Simulation summary

## rhombohedral Cu-Pt compound Cu3Pt (space group R-3m, No. 166)
RPA@PBEsol results
remark: doubtful: it includes the strain energy of another functional's geometry
formation energy: -0.04 eV per atom
experiment: Cu3Pt (Pm-3m): formation enthalpy = -43.2 kJ/mol

## orthorhombic Y4Se3SCl4 (space group Fmm2, No. 42), +1.5% shear strain between [100] and [001]
vdW-DF results
energy relative to the unstrained cell: 0.114 meV/atom
shear stress: 0.081 GPa

## triclinic Bi3SbS4Br4 (space group P1, No. 1)
DFT (LDA) results
remark: doubtful: it includes the strain energy of another functional's geometry
formation energy: -0.69 eV per atom

## tetragonal Y-Ni-Mg compound Y2NiMg (space group P4/mmm, No. 123)
DFT (PBEsol) results
volume: 22.7 Å³ per atom

## tetragonal Ta-In compound Ta3In (space group P4/mmm, No. 123)
r²SCAN+SOC results
density of states within about 0.2 eV of the Fermi level: 0.561 states/eV per atom
mean Fermi velocity: 3.648 10⁵ m/s

## tetragonal Zr-Mg-Ga compound ZrMg2Ga (space group I4/mmm, No. 139)
OFR2 results
formation energy: -0.11 eV per atom

## tetragonal CaC2 (calcium carbide) (space group P42/mnm, No. 136)
GW (G0W0@PBE) results
calculated band gap: 3.84 eV

## orthorhombic Nb2Hf2CN (space group Cmmm, No. 65)
r²SCAN+SOC results
formation energy: -0.90 eV per atom